Simulation summary

SrSb2O4 [No. 12]
functional: r²SCAN+D3(BJ)
calculated minimum vertical band gap: 3.569 eV

Li3PO4 [I-42m]
functional: HSE
calculated minimum vertical band gap: 8.560 eV
lab value: Li3PO4 (Pnma): optical gap = 8.16 eV (single crystal, 293 K, optical absorption edge at K = 100 cm-1)

Al4BAs3Sb2 [R3m]
functional: PBE0
calculated minimum vertical band gap: 0.501 eV

GaAl3N4 [No. 156], -0.75% [0001] uniaxial strain
functional: DSH
calculated minimum vertical band gap: 5.457 eV
lab value: Al0.75Ga0.25N (alloy, wurtzite, P63mc): band gap = 5.25 eV (film, 300 K, deep-UV photoluminescence)

CdZnS2 [No. 115], +1.6% [001] uniaxial strain
functional: GGA-PBEsol
calculated minimum vertical band gap: 1.315 eV

Ca5AsP7 [No. 8]
functional: evGW0@r²SCAN
calculated minimum vertical band gap: 2.173 eV

AlB4N3P2 [No. 160], -1% (0001) biaxial strain
functional: HSE
calculated minimum vertical band gap: 2.220 eV

SrClBr [No. 166], keeping the BaClBr lattice
functional: optB88-vdW
calculated minimum vertical band gap: 4.596 eV

RbCa2Cl5 [No. 71], under 4.5 GPa
functional: ωB97X
calculated minimum vertical band gap: 11.49 eV

zinc-blende cadmium sulphide, +1% [110] uniaxial strain
functional: SOGGA11-X
calculated minimum vertical band gap: 3.843 eV
lab value: unstrained CdS (sphalerite, F-43m): band gap = 2.4 eV

cubic double perovskite strontium aluminum tantalate
functional: GW (G0W0 from r²SCAN)
calculated minimum vertical band gap: 5.704 eV

SnGeO4 [No. 119]
functional: r²SCAN
calculated minimum vertical band gap: 2.634 eV

luzonite-type InGa3N4, -1% [110] uniaxial strain
functional: CAM-B3LYP
calculated minimum vertical band gap: 5.040 eV
lab value: InGa3N4 (alloy, P63mc): band gap = 2.55 eV (film, 105 nm, 295 K, optical transmission)

SrLaAgSe3 [No. 63]
functional: HSE
calculated minimum vertical band gap: 2.561 eV

cubic double perovskite strontium aluminum niobate
functional: DFT-LDA
calculated minimum vertical band gap: 3.076 eV

La4N2Se3 [No. 15]
functional: HSE
calculated minimum vertical band gap: 2.437 eV

chalcopyrite silver thiogallate, -0.75% [001] uniaxial strain
functional: DD-r²SCANH
calculated minimum vertical band gap: 2.640 eV
lab value: unstrained AgGaS2 (I-42d): band gap = 2.76 eV (298 K)

Cu2CrS4 [No. 121], under 8 GPa
functional: r²SCAN
calculated minimum vertical band gap: 0.695 eV

SiGe3 [No. 160]
functional: HISS
calculated minimum vertical band gap: 1.454 eV

GaAl6P2As5 [No. 160]
functional: HSE
calculated minimum vertical band gap: 2.434 eV

KTaN2 [No. 122]
functional: evGW0@r²SCAN
calculated minimum vertical band gap: 3.750 eV
lab value: KTaN2 (Pbca): band gap = 2.5 eV (powder, diffuse reflectance)

thortveitite-type scandium pyrogermanate
functional: HSE
calculated minimum vertical band gap: 6.363 eV

Zn5S2SeTe2 [No. 160], +1% [1-100] uniaxial strain
functional: HSE
calculated minimum vertical band gap: 1.257 eV
ΔE vs. the undeformed cell: 0.564 meV per atom
uniaxial stress (+ tensile, − compressive): 0.750 GPa

K2SnTeO6 [No. 146]
functional: TASK
calculated minimum vertical band gap: 4.359 eV